Computed values

PET-MAD (a learned potential that was trained on r2SCAN), at its own relaxed structure and not DFT's predicts that rock-salt lanthanum monosulfide (Fm-3m, #225) has a V/N of 25.6 A^3/atom. Experimentally, it has a volume of 24.24 Å³/atom (diffraction).

HSE06 predicts that intermetallic Nb3Au (Pm-3n, #223) has a magnetization M of 0.36 μB/atom.

PBEsol predicts that EuZn2P2 (P-3m1) has a V/N of 18.8 A^3/atom.

revTPSS predicts that YAl2 (Fd-3m) has a V/N of 20.0 A^3/atom.

RPBE predicts that ferruccite (sodium tetrafluoroborate) (Cmcm, #63) has an a-axis length of 7.164 angstrom, a lattice constant b of 6.628 angstrom and a length of lattice vector c of 7.122 angstrom. In experiments on NaBF4 (Cmcm), a = 6.837, b = 6.262, c = 6.792 Å (diffraction, on the paper's own axes).

r2SCAN+D4 gives niobium pentafluoride (C2/m, #12) an a-axis length of 9.482 angstrom, a lattice constant b of 14.311 angstrom, a length of lattice vector c of 4.955 angstrom and an angle between the a and c axes of 98.10 °. In experiments on it, a = 9.486, b = 14.297, c = 4.989 Å (single crystal, 100 K, single-crystal XRD, on the paper's own axes).

rVV10 predicts that monoclinic NiP2 (C2/c) has a ΔHf of -0.34 eV atom⁻¹. When it is measured, the formation enthalpy is -30.9 kcal/mol (298 K).

optB88-vdW predicts that chalcopyrite cadmium germanium phosphide (I-42d, #122) has an a-axis length of 5.800 angstrom and a length of lattice vector c of 10.950 angstrom. In the lab, CdGeP2 (I-42d) shows a = 5.741, c = 10.775 Å.

r2SCAN0 gives alpha-BaZn2As2 (Pnma) an a-axis length of 10.022 angstrom, a lattice constant b of 4.240 angstrom and a length of lattice vector c of 10.861 angstrom. In the lab, it shows a = 10.01, b = 4.246, c = 10.91 Å (diffraction, on the paper's own axes).

MS2 predicts that samarium scandate (Pnma, #62) has a V/N of 12.6 A^3/atom. When SmScO3 (Pnma) is measured, the volume is 12.70 Å³/atom (diffraction).

HSEsol predicts that 1T-chromium ditelluride (P-3m1, #164) has a T_Debye of 171 K.

revPBE predicts that thallium tetrathiophosphate (Pnma, #62) (remark: it relaxed far from the starting structure) has an a-axis length of 9.539 angstrom, a lattice constant b of 12.149 angstrom and a length of lattice vector c of 9.527 angstrom. Experimentally, Tl3PS4 (Pnma) has a = 8.733, b = 10.849, c = 8.959 Å (diffraction, on the paper's own axes).